CuAu-ordered silver indium selenide in #115 / optB88-vdW (remark: without LO-TO splitting) / highest zone-center phonon frequency: 196 cm-1; vs observed: AgInSe2 (I-42d): highest zone-centre phonon = 219 cm⁻¹ (single crystal, polarised far-infrared reflectivity at room temperature)
AlGaInN3 in #44, (001) biaxial strain, ε = +3.6% / PET-OMat-S (machine-learned potential) / volume: 13.0 Å³/atom
C2NbSi in #156 / WC / density of states within about 0.4 eV of the Fermi level: 0.367 states/eV per atom
PbI2, sheet / LDA / hole mass (harmonic mean over directions): 0.920 m_e / mean in-plane Young's modulus of the sheet: 14.29 N/m
HfSi4Ti3 in #6 / MS2 (remark: doubtful: it includes the strain energy of another functional's geometry) / formation energy: -0.68 eV/atom
Cl2ORu, 2D sheet, +2% in-plane biaxial strain / PBE (remark: without LO-TO splitting) / highest zone-center phonon frequency: 662 cm-1
F6RbVZn in #74 / r2SCAN / net magnetic moment: 0.22 μB/atom
AgNi2Sb in #166, under an applied pressure of 4.5 GPa / LAK / density of states within about 0.2 eV of the Fermi level: 0.456 states/eV per atom
germanium-I / PBE / shear modulus (Hill average): 43.80 GPa / Young's modulus (Hill average): 105.9 GPa / elastic constant C11: 104.5 GPa / elastic constant C12: 38.65 GPa / elastic constant C44: 53.01 GPa / Poisson's ratio (Hill average): 0.209; vs observed: shear modulus = 54.6 GPa, Young's modulus = 137.1 GPa (diamond, single crystal, in the (111) plane), C11 = 128.4 GPa (single crystal), C12 = 48.2 GPa (single crystal), C44 = 68.16 GPa, Poisson's ratio = 0.28
Hf2S6Zr in #164, (0001) biaxial strain, ε = -2.25% / PET-OMAD-S+D3(BJ) (machine-learned potential) / volume: 19.6 Å³/atom
HfO3Sn in #148, (0001) biaxial strain, ε = -3% / LDA / volume: 15.5 Å³/atom
NbP in I41md, at 6 GPa / PBE / lowest optical phonon at the zone centre (negative if imaginary): 185.4 cm⁻¹
Ge2SSe, 2D sheet, +2% in-plane biaxial strain / PBE (remark: without LO-TO splitting) / highest zone-center phonon frequency: 317 cm-1
Co3Ru in #166, (0001) biaxial strain, ε = -3% / rSCAN / net magnetic moment: 1.44 μB/atom
MgSb2 in #11 / PBE / density of states within about 0.4 eV of the Fermi level: 0.362 states/eV per atom
HfTiVN3 in I4mm, +2.4% biaxial strain in the (001) plane, other dimensions held / PET-OMat-S (machine-learned potential) / energy relative to the unstrained cell: 22.30 meV/atom / mean in-plane stress, positive in tension: 13.48 GPa